With WC, we obtain for PbH$_{2}$CdO$_{2}$Cl$_{2}$ in P3m1 a bulk modulus of 53 GPa.
Calculations on K$_{2}$TaBiO$_{6}$ in Fm$\bar{3}$m with DFT-PBEsol yield a bulk modulus of 152 GPa.
With DFT-PBEsol, we obtain for Ti$_{6}$InGe in P$\bar{6}$m2 a bulk modulus of 127 GPa.
With PET-OMAD-S (machine-learned potential), we obtain for MgHfIrIn in F$\bar{4}$3m a bulk modulus of 142 GPa.
With PET-OMat-S (machine-learned potential), we obtain for Zr$_{2}$Co in I4/mmm a bulk modulus of 110 GPa. In experiments on Zr2Co (tetragonal CuAl2-type, I4/mcm), the bulk modulus is 100 GPa (303 K, high-pressure synchrotron XRD).
Calculations on CaPtZnAl$_{2}$ in I4mm with DFT-PBEsol yield a bulk modulus of 82 GPa.
With DFT-PBEsol, we obtain for Ni$_{3}$InSn$_{2}$ in R32 a bulk modulus of 123 GPa.
Calculations on MnPd7 in Fm-3m with MACE-MPA-0 (machine-learned potential) (remark: not the ground state) yield a bulk modulus of 143 GPa.
Calculations on MgInAlSe$_{2}$S$_{2}$ in C2 with PET-OMAD-S (machine-learned potential) yield a bulk modulus of 33 GPa.
Calculations on Ni$_{2}$PdInSn$_{2}$ in Imma with PET-OMat-S (machine-learned potential) yield a bulk modulus of 108 GPa.
With PET-OMat-S (machine-learned potential), we obtain for Mg2CdHgZnS5 in Cm a bulk modulus of 55 GPa.
Calculations on CaZnGa$_{3}$ in I$\bar{4}$m2 with HSE12 yield a bulk modulus of 61 GPa.
With PET-OMAD-S+D3(BJ) (machine-learned potential), we obtain for WTeCl$_{4}$ in P$\bar{1}$ a bulk modulus of 19 GPa.
Calculations on CuGaTeSe in Cc with DFT-PBEsol yield a bulk modulus of 63 GPa.
With MACE-MPA-0 (machine-learned potential), we obtain for HfNb$_{3}$CN$_{2}$ in Imm2 a bulk modulus of 257 GPa.
Calculations on Ti$_{4}$NbVSi$_{4}$ in P4/m with DFT-HSE06 yield a bulk modulus of 174 GPa.
Calculations on VMo in P4/mmm (superlattice with 3/3 periodicity) with PET-OMAD-S (machine-learned potential) yield a bulk modulus of 213 GPa.
With DFT-HSE06, we obtain for ScAg$_{2}$Si$_{2}$ in I4/mmm a bulk modulus of 108 GPa.
Calculations on GeHfO4 in Cmmm with SevenNet-0 (machine-learned potential) yield a bulk modulus of 206 GPa. In the lab, GeHfO4 (I41/a) shows a bulk modulus of 242 GPa (high-pressure angle-dispersive powder X-ray diffraction).
Calculations on Fe5W3 in R32 with DFT-HSE06 yield a bulk modulus of 187 GPa.
With BEEF-vdW, we obtain for Cs$_{2}$PbCl$_{2}$At$_{2}$ in I4/mmm a bulk modulus of 12 GPa.
Calculations on TaTi$_{5}$C$_{4}$Si$_{2}$ in P3m1 with SevenNet-l3i5 (machine-learned potential) yield a bulk modulus of 187 GPa.
Calculations on In$_{6}$P$_{2}$AsSb$_{3}$ in P3m1 with PET-OMat-S (machine-learned potential) yield a bulk modulus of 42 GPa.
Calculations on HfNbCAl in P63mc with DFT-PBEsol yield a bulk modulus of 166 GPa.